First-principles data

Compound; Space group; System; Functional; Remark; Result; lab value
CsLiTeBr4Cl2; C2; at 4 GPa; GLLB-SC; -; harmonic average of the effective mass of holes over crystal directions 3.053 m₀; -
FeCo₂Al₃; I4/mmm; I4/mmm order with 67% unlike pairs; PBEsol; -; ΔEf -0.6 eV atom⁻¹; -
VTaS₄; P-1; -; r2SCAN; -; ΔE relative to the P2/c configuration -1.309 meV atom⁻¹; -
Bi; Pnma; started as P21/m; SCAN+rVV10; doubtful: the k-mesh, or the interpolation on it, may be too coarse; "density of electronic states g(E) within roughly 0.2 eV on either side of the Fermi level 0.436 states/eV per atom; average band velocity magnitude at EF 6.486 10⁵ m/s"; -
weberite-type Ag₂Te₂O₇; -; -; r2SCAN; doubtful: the average over energy may be far from the value at the Fermi level itself, and can even change the other way; density of electronic states g(E) within roughly 0.4 eV on either side of the Fermi level 0.311 states/eV per atom; -
TaCo₅Al₄; P4/mmm; -; r2SCAN; -; "lattice parameter a 2.795 angstrom; length of lattice vector c 15.04 angstrom; ρ_calc 8.250 g/cm³; mean nearest-neighbour distance 2.454 angstrom; shortest Al nearest-neighbour distance 2.426 angstrom; longest center-to-vertex distance in the Al coordination polyhedron 2.461 angstrom"; -
Hf2Sn3S2Se8; P3m1; -; r²SCAN+D3(BJ); -; ΔEf -0.9 eV atom⁻¹; -
RbRhS2; R3m; -; r2SCAN; -; "harmonic average of the effective mass of holes over crystal directions 1.305 m₀; Voigt–Reuss–Hill shear modulus 37.75 GPa; Young's modulus E in the Hill approximation 96.12 GPa; elastic stiffness c11 136.8 GPa; elastic stiffness c12 51.71 GPa"; -
NbPt; P4/nmm; on the lattice of NbCu; HSE06; -; density of electronic states g(E) within roughly 0.2 eV on either side of the Fermi level 0.402 states/eV per atom; -
Mg₆AgGa₂; P-62m; -; PBEsol; -; average volume per atom 20 Å³ per atom; -
Al3BAs3Sb; Amm2; -3% uniaxial strain along [001]; PET-OMat-S (machine-learned potential); -; average volume per atom 22 Å³ per atom; -
AgPAsN; C2; C2 order with 50% unlike pairs; LAK; doubtful: it includes the strain energy of another functional's geometry; ΔE relative to the I212121 configuration 126.0 meV atom⁻¹; -
TaMoRu₂Ni₂Si₆; Cm; +3% uniaxial strain along [001]; PBEsol; -; "density of electronic states g(E) within roughly 0.4 eV on either side of the Fermi level 0.397 states/eV per atom; total energy per atom referenced to zero strain 3.527 meV atom⁻¹; σ (uniaxial, tension positive) 2.775 GPa"; -
GaN4; C2/m; -; HSE06; -; average volume per atom 9 Å³ per atom; -
GdF₃; P6₃/mmc; -; PBE0-1/3; -; net magnetic moment μ 1.8 Bohr magnetons per atom; GdF3 (Pnma): saturation moment per atom 1.75 μB (powder, 2 K, VSM magnetometry)
Cu₂Ga₃Sn; Cmmm; -; r2SCAN; -; "mean nearest-neighbour distance 2.679 angstrom; lattice parameter a 4.111 angstrom; unit-cell edge length b 12.15 angstrom; length of lattice vector c 4.004 angstrom; average of the 12 shortest interatomic distances from the Ga site 2.872 angstrom"; -